Calculated properties

With HSE06 hybrid DFT, we obtain for Re substituting for Cu in beta-CuCNS [R3m] (1 in 8) a theoretical widest gap in the density of states around E_F of 1.630 eV and a theoretical ε(lowest unoccupied) − ε(highest occupied) of 1.630 eV. In the lab, CuCNS (β, R3m) shows an optical gap of 3.6 eV (p-type, absorption edge at 345 nm, diffuse reflectance). Calculations on Cl1 Cs1 F2 [Pnnm] with GW (G₀W₀@r2SCAN) yield a theoretical widest gap in the density of states around E_F of 8.374 eV and a theoretical ε(lowest unoccupied) − ε(highest occupied) of 8.374 eV. With r2SCAN meta-GGA, we obtain for the B_Ge defect in chalcopyrite zinc germanium phosphide (1 of 8 replaced) a theoretical widest gap in the density of states around E_F of 1.404 eV and a theoretical ε(lowest unoccupied) − ε(highest occupied) of 0.000 eV. In the lab, undoped ZnGeP2 (I-42d) shows a band gap of 2.05 eV (experimental pseudodirect gap quoted from Landolt-Börnstein). Calculations on the S_P defect in Al1 As3 Ga3 P1 [P3m1] (1 of 4 replaced) with HSE06 hybrid DFT (remark: doubtful) yield a theoretical widest gap in the density of states around E_F of 1.018 eV, a net spin magnetization integrated over the cell of 0.000 μB and a max. atomic spin moment m_s of 0.000 μB. Calculations on the F_O defect (site 2 of 4) in Ba1 O6 Pb1 Zr2 [Cm] (1 of 24 replaced) with HSE06 hybrid DFT yield a theoretical widest gap in the density of states around E_F of 4.877 eV and a theoretical ε(lowest unoccupied) − ε(highest occupied) of 0.000 eV. Calculations on Cu2CoSiO5 [C2/m] with B3PW91 (remark: doubtful: the run may have ended in a false, metastable or unconverged electronic or spin state) yield a theoretical widest gap in the density of states around E_F of 2.876 eV and a theoretical ε(lowest unoccupied) − ε(highest occupied) of 2.876 eV. With sX-LDA, we obtain for Ge1 O6 Pb1 Te1 [P312] a theoretical widest gap in the density of states around E_F of 3.181 eV and a theoretical ε(lowest unoccupied) − ε(highest occupied) of 3.181 eV. With rVV10, we obtain for the P_S defect (site 2 of 3) in S3 Se1 W2 [P1] (1 of 18 replaced) a theoretical widest gap in the density of states around E_F of 0.843 eV and a theoretical ε(lowest unoccupied) − ε(highest occupied) of 0.000 eV. Calculations on a neutral In vacancy in ZnInF5 [C2/c] (28-atom cell) with PBEsol0 yield a theoretical widest gap in the density of states around E_F of 4.502 eV, a theoretical ε(lowest unoccupied) − ε(highest occupied) of 1.428 eV, a net spin magnetization integrated over the cell of 1 μB and a max. atomic spin moment m_s of 0.603 μB. Calculations on the Cd_Li defect (site 1 of 2) in Li2 O3 Ta1 [Fddd] (12.5% Cd doping) with EV93 yield a theoretical widest gap in the density of states around E_F of 2.465 eV and a theoretical ε(lowest unoccupied) − ε(highest occupied) of 0.000 eV. With HSE06 hybrid DFT, we obtain for V substituting for Ge in Cu2ZnGeTe4 [I-4] (1 in 4) (remark: doubtful: the moment doesn't fit the electron count, so bands are partly filled on this k-mesh) a theoretical widest gap in the density of states around E_F of 0.601 eV, a theoretical ε(lowest unoccupied) − ε(highest occupied) of 0.000 eV, a net spin magnetization integrated over the cell of 1.748 μB and a max. atomic spin moment m_s of 2.099 μB. Calculations on Nb substituting for Mg in MgO [Fm-3m] (6.25% Nb) with HSEsol yield a theoretical widest gap in the density of states around E_F of 4.248 eV, a theoretical ε(lowest unoccupied) − ε(highest occupied) of 1.877 eV, a net spin magnetization integrated over the cell of 3 μB and a max. atomic spin moment m_s of 1.675 μB. Measurements on undoped MgO (magnesia, Fm-3m) find a band gap of 7.8 eV. Calculations on Ti substituting for Cr in CrSbSe3 [Pnma] (1 in 8) with DFT (PBEsol) (remark: doubtful: the moment doesn't fit the electron count, so bands are partly filled on this k-mesh) yield a theoretical widest gap in the density of states around E_F of 0.373 eV and a theoretical ε(lowest unoccupied) − ε(highest occupied) of 0.000 eV. Measurements on undoped CrSbSe3 (Pnma) find a band gap of 0.7 eV (polycrystal, resistivity against temperature). With HSE06 hybrid DFT, we obtain for the Ga_Zn defect in Mn1 O2 S2 Sr2 Zn1 [Cm] (1 of 4 replaced) (remark: doubtful) a theoretical widest gap in the density of states around E_F of 1.674 eV, a net spin magnetization integrated over the cell of 0.500 μB and a max. atomic spin moment m_s of 4.392 μB. With HISS+SOC, we obtain for the S_O defect (4-fold site) in Bi3 Lu1 O6 [R-3] (1 of 24 replaced) a theoretical widest gap in the density of states around E_F of 3.239 eV and a theoretical ε(lowest unoccupied) − ε(highest occupied) of 3.239 eV. With HSE06 hybrid DFT, we obtain for the V_O^× defect (next to 1 Cd, 2 In and 1 Mg) in Cd1 In4 Mg1 O8 [C2/m] (28 atoms per supercell) a theoretical widest gap in the density of states around E_F of 1.277 eV and a theoretical ε(lowest unoccupied) − ε(highest occupied) of 1.277 eV. With DD-r2SCANH, we obtain for P substituting for Se (site 1 of 4) in Mg3Cd3Se4Te2 [P3m1] (1 in 16) (remark: doubtful: the run may have ended in a false, metastable or unconverged electronic or spin state) a theoretical widest gap in the density of states around E_F of 1.744 eV, a theoretical ε(lowest unoccupied) − ε(highest occupied) of 0.000 eV, a net spin magnetization integrated over the cell of 0.000 μB and a max. atomic spin moment m_s of 0.039 μB. With mBJ, we obtain for C substituting for N (site 5 of 6) in GaAl5N6 [P3m1] (5.56% C) a theoretical widest gap in the density of states around E_F of 3.969 eV and a theoretical ε(lowest unoccupied) − ε(highest occupied) of 0.000 eV. Calculations on the Ti_Mg defect (site 2 of 2) in β-magnesium molybdate (1 of 4 replaced) with HSE06 hybrid DFT yield a theoretical widest gap in the density of states around E_F of 2.657 eV, a theoretical ε(lowest unoccupied) − ε(highest occupied) of 0.946 eV, a net spin magnetization integrated over the cell of 2 μB and a max. atomic spin moment m_s of 0.821 μB. As measured, undoped MgMoO4 (C2/m) has a band gap of 4.97 eV (single crystal, optical absorption edge). With mTASK, we obtain for a neutral O vacancy (site 2 of 2) in Tl2CO3 [C2/m] (36-atom cell) a theoretical widest gap in the density of states around E_F of 2.619 eV and a theoretical ε(lowest unoccupied) − ε(highest occupied) of 2.619 eV. With r2SCANh+SOC, we obtain for tetragonal platinum(II) sulfide a theoretical widest gap in the density of states around E_F of 1.371 eV and a theoretical ε(lowest unoccupied) − ε(highest occupied) of 1.371 eV. Measurements on it find an optical gap of 0.8 eV (298 K). With HSE06 hybrid DFT, we obtain for a two-dimensional crystal of S3 Sn2 Te1 a theoretical widest gap in the density of states around E_F of 0.534 eV and a theoretical ε(lowest unoccupied) − ε(highest occupied) of 0.534 eV. Calculations on Ag1 Cs2 S4 V1 [Fddd] with r2SCAN meta-GGA yield a theoretical widest gap in the density of states around E_F of 1.639 eV and a theoretical ε(lowest unoccupied) − ε(highest occupied) of 1.639 eV. Calculations on the Sb_Ga^× defect in Al5 Ga1 Sb6 [R3] (48 atoms per supercell) with DD-r2SCANH yield a theoretical widest gap in the density of states around E_F of 0.873 eV and a theoretical ε(lowest unoccupied) − ε(highest occupied) of 0.873 eV.